Simulation summary

| Crystal | Space group | System | experimental value | Functional | Remark | Result |
|---|---|---|---|---|---|---|
| Li3Ag5 | P4/mmm, no. 123 | at 12 GPa | - | PBEsol | - | mean atomic volume 14.1 Å3/atom |
| B2 iron monoaluminide | - | - | volume = 12.32 Å³/atom (diffraction) | MACE-MPA-0 (machine-learned potential) | - | mean atomic volume 11.7 Å3/atom |
| Li2AgNaRb4Te4 | I-42m, no. 121 | - | - | PBEsol | - | bulk modulus K 20 GPa |
| TiSc2O | P6_3/mmc, no. 194 | +2% biaxial strain in the (0001) plane | - | SevenNet-l3i5 (machine-learned potential) | - | strain-induced change in total energy 6.257 meV per atom; average in-plane normal stress (+ tensile, − compressive) 2.987 GPa |
| V5Ge3 | P6_3/mcm, no. 193 | -3% biaxial strain in the (0001) plane | - | CHGNet 0.3.0 (machine-learned potential) | - | strain-induced change in total energy 15.47 meV per atom; average in-plane normal stress (+ tensile, − compressive) -6.572 GPa |
| Cr2MgSrO8 | I-4m2, no. 119 | - | - | LAK | - | enthalpy of formation -2.26 eV/atom |
| MoHf5C6 | C2/m, no. 12 | - | - | PET-OMAD-S (machine-learned potential) | - | mean atomic volume 11.8 Å3/atom |
| Nb6Mg3O11 | P-3m1, no. 164 | -0.75% biaxial strain in the (0001) plane | unstrained Nb6Mg3O11 (P-3m1): volume = 11.80 Å³/atom (diffraction) | HSE06 | - | mean atomic volume 11.6 Å3/atom |
| cesium hydride | Pm-3m, no. 221 | - | - | WC | - | electron band mass 0.38 m0 |
| AlAg3Co4 | Cm, no. 8 | spins ferromagnetic | - | LDA | - | density of states within about 0.2 eV of the Fermi energy 1.097 states/eV per atom; spin polarization P close to the Fermi level -62.37 %; maximum local spin moment 1.597 Bohr magnetons |
| stannite-type copper cadmium tin selenide | - | - | band gap = 0.96 eV | HSE06 | - | calculated E_g 0.63 eV |
| RhFeZr2 | Fm-3m, no. 225 | - | - | MACE-MPA-0 (machine-learned potential) | - | G_Hill 39.42 GPa; Hill-averaged Young's modulus 108.5 GPa; relative total energy (Cmmm phase taken as zero) 38.32 meV per atom; Poisson's ratio (Voigt–Reuss–Hill average) 0.376; longitudinal wave speed c_L in a polycrystal 4.923 km s⁻¹; S-wave velocity of the polycrystalline material 2.195 km s⁻¹ |
| Al3FeRu4 | P4/mmm, no. 123 | - | - | PBEsol | - | enthalpy of formation -0.46 eV/atom |
| C6H2B2F2Se4 | P-1, no. 2 | - | - | mBEEF | - | calculated E_g 3.43 eV |
| Ca2HfO4 | I4/mmm | - | - | BLYP | without LO-TO splitting | highest optical phonon frequency at Γ 624 cm⁻¹ |
| Sr2OPo | P4/nmm, no. 129 | - | - | BEEF-vdW | - | calculated direct band gap 2.006 eV |
| NbSi7C8 | P3m1 | - | - | OFR2 | doubtful: it includes the strain energy of another functional's geometry | enthalpy of formation -0.19 eV/atom |
| Nb5Mo3 | P4/mmm | at 15 GPa | - | SevenNet-0 (machine-learned potential) | - | mean atomic volume 16.3 Å3/atom |
| PdRu6 | R-3m | - | - | PBEsol | - | mean atomic volume 13.5 Å3/atom |
| C12H4Br4O2 | P21/c | at 4 GPa | - | rVV10 | - | lowest optical phonon frequency at Γ (imaginary shown as negative) 47.81 cm⁻¹ |
| PtZrSe2Te2 | P-3m1, no. 164 | - | - | v2-sregTM | - | density of states within about 0.2 eV of the Fermi energy 0.217 states/eV per atom |
| AlFeRu2 | Fm-3m, no. 225 | -1.6% biaxial strain in the (110) plane | - | PBEsol+SOC | not the ground state | calculated E_g 0.00 eV |
| BaBiAlS4 | C2/m | - | - | PBEsol | - | calculated direct band gap 1.353 eV |
| cubic cesium lead tribromide | Pm-3m, no. 221 | +1% uniaxial strain along [110] | - | PBEsol | doubtful: the result may have an error that comes from the set-up or the analysis | electron band mass 0.20 m0 |